Simulation summary

Q: What does DFT-r2SCAN give for CrB-type CaSi(010) surface [No. 63]?
A: The work function Φ is 1.90 eV.

Task: estimate the r²SCAN+rVV10 result for CsSbO3 [R-3].
Answer: rigidity modulus 28 GPa and Young's modulus of elasticity 70 GPa

Task: estimate the DFT-r2SCAN result for tetragonal HgIrHf2(001) surface [No. 129].
Answer: E_surf 0.78 J m-2

In experiments on MgGeO3 (Pbca), the optical gap is 5.68 eV (polycrystal, 295 K, diffuse reflectance).
Task: estimate the DD-r²SCANH with spin-orbit coupling result for MgGeO3 ilmenite.
Answer: calculated bandgap 7.68 eV

Q: What does DFT-r2SCAN give for tetragonal Nb8AsS [No. 99]?
A: The ΔEf is -0.37 eV atom⁻¹.

Experiment gives Ga2Te3 (sphalerite type, F-43m) a band gap of 1.1 eV.
Q: What does DFT-HSE06 give for tetragonal Ga2Te3 [No. 86]?
A: The calculated bandgap is 1.38 eV.

Task: estimate the DFT-r2SCAN result for tetragonal MnTaSb [No. 129].
Answer: cell volume per atom 19.5 Å³/atom

Task: estimate the DFT-r2SCAN result for monoclinic GaSbO4 [No. 13].
Answer: ΔEf -1.78 eV atom⁻¹

In experiments on ScTe (P63/mmc), the volume is 24.71 Å³/atom (293 K, diffraction).
Task: estimate the r²SCAN+rVV10 result for hexagonal ScTe [No. 194].
Answer: cell volume per atom 25.1 Å³/atom

Task: estimate the DFT-PBEsol result for rhombohedral NiMo3Ge4 [No. 146].
Answer: K0 191 GPa

Q: What does DFT-r2SCAN give for rhombohedral W2VTiC4 [No. 166]?
A: The net spin moment is 0.00 Bohr magnetons per atom.

Q: What does DFT-HSE06 give for monoclinic Al3SbI6 [No. 8]?
A: The calculated Eg (direct) is 2.10 eV.

Task: estimate the DFT-r2SCAN result for hexagonal Pt2Ti3C2 [No. 186].
Answer: net spin moment 0.00 Bohr magnetons per atom

Q: What does optB86b-vdW give for WAs2Te2 [P3m1]?
A: The mass density is 7.62 g/cc and the energy relative to competing phases is 40 meV per atom.

Task: estimate the DFT-r2SCAN result for tetragonal AlKGe2P4 [No. 119].
Answer: calculated bandgap 0.00 eV

Experimentally, SnS (Pnma) has a volume of 24.54 Å³/atom (diffraction).
Task: estimate the r²SCAN+rVV10 result for α-SnS [No. 62].
Answer: cell volume per atom 24.8 Å³/atom